Calculated properties

Formula & Space group & Case & Functional & Remark & Result & experiment \\
\hline
orthorhombic Al$_{2}$PCl & No. 31 & - & PBE & - & calculated smallest direct gap 1.708 eV & - \\
germanium disulfide & - & isolated sheet, -1.5% uniaxial strain in its plane, at right angles to a shortest lattice vector & PBEsol & - & energy relative to the unstrained cell 2.738 meV/atom; uniaxial stress, positive in tension -1.280 N/m & - \\
β-iron monoboride & - & +2.4% biaxial strain in the (100) plane & PBE & - & magnetic moment 0.56 μB/atom & unstrained FeB (FeB type, Pnma): saturation moment per atom = 0.56 μB (bulk magnetic measurements) \\
wurtzite aluminum antimonide & - & - & TPSS & - & lowest optical phonon at the zone centre (negative if imaginary) 47.02 cm⁻¹ & - \\
monoclinic Hf$_{5}$ZrN$_{6}$ & No. 10 & - & SCAN & doubtful: it includes the strain energy of another functional's geometry & formation energy -1.97 eV/atom & - \\
C14 TiZn2 & P63/mmc & -3% biaxial strain in the (0001) plane & BLYP & - & volume 14.7 Å³/atom & unstrained TiZn2 (P63/mmc): volume = 15.19 Å³/atom (diffraction) \\
cubic V$_{4}$Ni$_{4}$SnSi$_{3}$ & No. 215 & - & PBE & - & volume 14.5 Å³/atom & - \\
hexagonal-diamond germanium & - & +3.6% biaxial strain in the (0001) plane, other dimensions held & PBEsol & - & energy relative to the unstrained cell 29.30 meV/atom; mean in-plane stress, positive in tension 5.319 GPa & - \\
hexagonal gadolinium oxysulfide & - & - & PBEsol & - & largest spin moment on one atom 6.777 μB & ordered moment = 6.78 μB (powder, for Gd, 1.8 K, magnetisation plateau above 12 T) \\
rhombohedral RuCo$_{2}$NiSi$_{4}$ & No. 166 & - & MACE-MPA-0 (machine-learned potential) & - & shear modulus (Hill average) 35.16 GPa; Young's modulus (Hill average) 100.5 GPa; elastic constant C11 304.9 GPa; elastic constant C12 197.9 GPa; elastic constant C13 207.5 GPa; elastic constant C33 286.9 GPa & - \\
orthorhombic LiFeNbO$_{4}$ & No. 74 & spins alternating (110) planes & PBE & - & volume 11.6 Å³/atom & - \\
TlAlSSe & R3m & on the lattice of TlGaSSe & SevenNet-l3i5 (machine-learned potential) & without LO-TO splitting & highest zone-center phonon 299 cm-1 & - \\
VMoBr6 & P-31m & - & HSE06 & - & magnetic moment 0.62 μB/atom & - \\
rhombohedral Zn$_{3}$InGaO$_{6}$ & No. 160 & +3% uniaxial strain along [0001], other dimensions held & PBE & - & hole mass (harmonic mean over directions) 0.843 m_e; energy relative to the unstrained cell 7.308 meV/atom; uniaxial stress, positive in tension 6.518 GPa & - \\
hexagonal tungsten dinitride & No. 187 & +1% uniaxial strain along [1-100] & PBEsol & - & calculated band gap 1.13 eV & - \\
NbS2 & - & sheet & r²SCAN & - & work function 6.23 eV & - \\
orthorhombic Bi$_{2}$MoO$_{6}$ & No. 64 & at 12 GPa & PBEsol & - & longest distance from Mo to its first shell of neighbours 1.897 Å; change in volume -9.200 % & - \\
silicon-XII & - & - & HSE03 & doubtful: the gap is so narrow that the bands may be crossed or inverted & calculated band gap 0.11 eV & Si (phase not stated): band gap = 1.12 eV (indirect, intrinsic) \\
CSi5N8 & R-3m & - & MACE-MPA-0 (machine-learned potential) & - & elastic constant C44 137.9 GPa & - \\
matlockite-type BaFCl & - & - & PBEsol & - & electron effective mass 0.54 m_e & - \\
hexagonal La$_{2}$Y$_{2}$Si$_{3}$ & No. 187 & at 1.5 GPa & r²SCAN & - & change in volume -2.744 % & - \\
cubic Ru$_{2}$FeSn & No. 225 & - & MACE-MPA-0 (machine-learned potential) & - & bulk modulus 195 GPa & - \\
trigonal VMoC & No. 156 & - & SevenNet-l3i5 (machine-learned potential) & without LO-TO splitting & highest zone-center phonon 583 cm-1 & - \\
cubic potassium niobate & No. 221 & +1.5% shear strain between [001] and [110] & PBE & - & calculated smallest direct gap 2.127 eV & - \\